## HgMgS2 (space group P-4m2)
DFT (PBEsol) results
volume: 23.9 Å³ per atom

## GeSiO4 (space group I-4)
DFT (PBE) results
mean electron mass: 0.57 electron masses

## fluorite-type LuH2 (space group Fm-3m)
r2SCAN meta-GGA results
density of states within about 0.2 eV of the Fermi level: 0.181 states/eV per atom
mean Fermi velocity: 7.694 10⁵ m/s
Drude plasma energy (mean over directions): 5.266 eV
resistivity times mean free path, ρλ (mean over directions): 13.93 10⁻¹⁶ Ω m²

## α-rhombohedral B, under an applied pressure of 7.5 GPa
optB88-vdW results
calculated smallest direct gap: 1.702 eV
measured: B (amorphous): smallest direct gap = 2.08 eV (298 K, onset of direct absorption, tentative assignment, 0.37 um film, optical absorption)

## T2-Al2MgC2 (space group P-3m1), under an applied pressure of 2 GPa
DFT (PBEsol) results
hole mass (harmonic mean over directions): 0.610 m_e

## B2 AlRh, -1.5% axial strain along [111] at fixed cross-section
r2SCAN meta-GGA results
density of states within about 0.2 eV of the Fermi level: 0.229 states/eV per atom
mean Fermi velocity: 5.767 10⁵ m/s
Drude plasma energy (mean over directions): 4.993 eV
Drude plasma energy (in the basal plane): 4.994 eV
Drude plasma energy (along c): 4.991 eV
resistivity times mean free path, ρλ (mean over directions): 17.37 10⁻¹⁶ Ω m²

## B2 ZnY
DFT-LDA results
volume: 20.9 Å³ per atom
measured: volume = 22.90 Å³/atom (diffraction)

## hexagonal Li3P, +1.5% biaxial strain parallel to (11-20)
DFT (PBEsol) results
Poisson's ratio (Hill average): 0.156
longitudinal speed of sound in a polycrystal: 7.459 km/s
transverse speed of sound in a polycrystal: 4.762 km/s
elastic Debye temperature: 635.7 K